First-principles data

DFT-PBEsol run on PtRh4Ti5 (#123) finished: calculated band gap = 0.0 eV
hybrid DFT (HSE06) run on Sn8Fe (#189) finished: calculated band gap = 0.0 eV
TM run on SnMoTi2 (#131) finished: calculated band gap = 0.0 eV
WC run on TiCd6O8 (#225) finished: calculated band gap = 0.2 eV
hybrid DFT (HSE06) run on Y2Sr2O5 (#123) finished: calculated band gap = 3.5 eV
DFT (r2SCAN) run on Nb10Ta (#12), biaxially strained by +1.5% in the (001) plane, cell otherwise fixed finished: calculated band gap = 0.0 eV
HSE06+D3(BJ) run on C18H16N2O4 (#2) finished: calculated band gap = 3.4 eV
PBEsol+DMFT run on InCo2Lu (#51) finished: calculated band gap = 0.0 eV
evGW0@r2SCAN run on Ag2CaBaAs2 (#164), +0.75% [11-20] uniaxial strain finished: calculated band gap = 0.3 eV
TASK run on TiPb2O4 (#139) finished: calculated band gap = 2.2 eV
hybrid DFT (HSE06) run on HgGeTe (C2/m), at 1 GPa finished: calculated band gap = 0.0 eV
DFT-PBEsol run on Mg4MnCd3S4Te4 (Cm), +3% uniaxial strain along [010] finished: calculated band gap = 1.2 eV
hybrid DFT (HSE06) run on Ga3B2Sb5 (#119) finished: calculated band gap = 0.5 eV
LAK run on Cu4RuTa (#216) finished: calculated band gap = 0.0 eV
r2SCANh run on Mg2CdZnS4 (P3m1), P3m1 order with 10% unlike pairs finished: calculated band gap = 3.1 eV
DD-RSH-CAM run on N (nitrogen) (#167) finished: calculated band gap = 15.0 eV [observed: N2 (Pa-3): optical gap = 8.5 eV (film, 6 K, VUV absorption)]